{"formula": "triclinic HfPS6Sb", "sg": "P-1, #2", "xc": "r2SCAN+rVV10", "mean atomic volume [Å3/atom]": 25.8}
{"formula": "Ba3BiSnO4", "sg": "P4mm", "xc": "DFT (r2SCAN)", "mean atomic volume [Å3/atom]": 21.6}
{"formula": "monoclinic AgCuO4RhTi", "sg": "Pm, #6", "xc": "r2SCAN+U", "mean atomic volume [Å3/atom]": 12.1}
{"formula": "triclinic CaSe2Ti", "sg": "P-1, #2", "xc": "DFT (r2SCAN)", "mean atomic volume [Å3/atom]": 23.5}
{"formula": "Mn2Ni2GeTe", "sg": "I-42d", "xc": "DFT (r2SCAN)", "mean atomic volume [Å3/atom]": 16.0}
{"formula": "monoclinic BSr2", "sg": "P2/m, #10", "xc": "DFT (r2SCAN)", "mean atomic volume [Å3/atom]": 37.7}
{"formula": "orthorhombic ordered MnSn0.5Ge0.5", "sg": "Pmmn, #59", "xc": "DFT (r2SCAN)", "mean atomic volume [Å3/atom]": 18.3}
{"formula": "triclinic Ag4PtSe3", "sg": "P-1, #2", "case": "spin-unpolarized", "xc": "r2SCAN+rVV10", "mean atomic volume [Å3/atom]": 21.0}
{"formula": "monoclinic Hf2MoO7", "sg": "Cc, #9", "xc": "r2SCAN+rVV10", "mean atomic volume [Å3/atom]": 11.6}
{"formula": "tetragonal AlO4Ru", "sg": "I41md, #109", "xc": "r2SCAN+U", "mean atomic volume [Å3/atom]": 9.8}
{"formula": "orthorhombic As2O5", "sg": "Pnna, #52", "xc": "DFT (r2SCAN)", "mean atomic volume [Å3/atom]": 13.9, "measured": "As2O5 (P212121): volume 12.07 Å³/atom (diffraction)"}
{"formula": "monoclinic AuCrMg2", "sg": "P21/m, #11", "xc": "DFT (r2SCAN)", "mean atomic volume [Å3/atom]": 17.9}
{"formula": "Nb8Si", "sg": "Cmcm", "xc": "DFT (r2SCAN)", "mean atomic volume [Å3/atom]": 17.6}
{"formula": "CuAgBi", "sg": "P1", "xc": "r2SCAN+rVV10", "mean atomic volume [Å3/atom]": 21.4}
{"formula": "Ho2Fe2Ge2C", "sg": "C2/m", "xc": "DFT (r2SCAN)", "mean atomic volume [Å3/atom]": 16.3}
{"formula": "monoclinic HfO7RuTa", "sg": "P21/c, #14", "xc": "r2SCAN+rVV10", "mean atomic volume [Å3/atom]": 11.3}
{"formula": "triclinic AsCoCuO5", "sg": "P-1, #2", "xc": "r2SCAN+U+rVV10", "mean atomic volume [Å3/atom]": 9.8}
{"formula": "tetragonal GaMn2Si", "sg": "I4/mmm, #139", "xc": "DFT (r2SCAN)", "mean atomic volume [Å3/atom]": 13.1}
{"formula": "trigonal F12K2Rb2SiTi", "sg": "P-3m1, #164", "xc": "DFT (r2SCAN)", "mean atomic volume [Å3/atom]": 14.8}
{"formula": "cubic Al2BeO4", "sg": "Fd-3m, #227", "xc": "DFT (r2SCAN)", "mean atomic volume [Å3/atom]": 8.1, "measured": "Al2BeO4 (Pnma): volume 8.12 Å³/atom (298 K, diffraction)"}
{"formula": "orthorhombic CoIn2Pr", "sg": "Cmmm, #65", "xc": "DFT (r2SCAN)", "mean atomic volume [Å3/atom]": 23.9}
{"formula": "orthorhombic Na2O3Si", "sg": "Cmc21, #36", "xc": "SCAN", "mean atomic volume [Å3/atom]": 12.5, "measured": "volume 12.58 Å³/atom (diffraction)"}
{"formula": "orthorhombic BaMnSbSe4", "sg": "Pnnm, #58", "xc": "DFT (r2SCAN)", "mean atomic volume [Å3/atom]": 32.8}
{"formula": "R-Nb2O5", "xc": "DFT (r2SCAN)", "mean atomic volume [Å3/atom]": 14.0, "measured": "volume 14.64 Å³/atom (diffraction)"}
{"formula": "Au2CSe", "sg": "P-1", "xc": "r2SCAN+rVV10", "mean atomic volume [Å3/atom]": 18.1}
{"formula": "orthorhombic Mn2Pd", "sg": "Cmmm, #65", "xc": "DFT (r2SCAN)", "mean atomic volume [Å3/atom]": 14.8}
{"formula": "rhombohedral Pt2RbS3", "sg": "R-3m, #166", "xc": "HSEsol", "mean atomic volume [Å3/atom]": 23.8}
{"formula": "ZrNbO4", "sg": "C2/c", "xc": "DFT (r2SCAN)", "mean atomic volume [Å3/atom]": 11.3}
{"formula": "rhombohedral As2CrSnSr", "sg": "R-3m, #166", "xc": "DFT (r2SCAN)", "mean atomic volume [Å3/atom]": 25.6}
{"formula": "monoclinic LiO6PaU", "sg": "C2/m, #12", "xc": "DFT (r2SCAN)", "mean atomic volume [Å3/atom]": 12.4}
{"formula": "orthorhombic S7Sn2Sr3", "sg": "Pbam, #55", "xc": "r2SCAN+rVV10", "mean atomic volume [Å3/atom]": 24.3}
{"formula": "hexagonal Ba3RhSe5", "sg": "P63/mcm, #193", "xc": "DFT (r2SCAN)", "mean atomic volume [Å3/atom]": 28.2}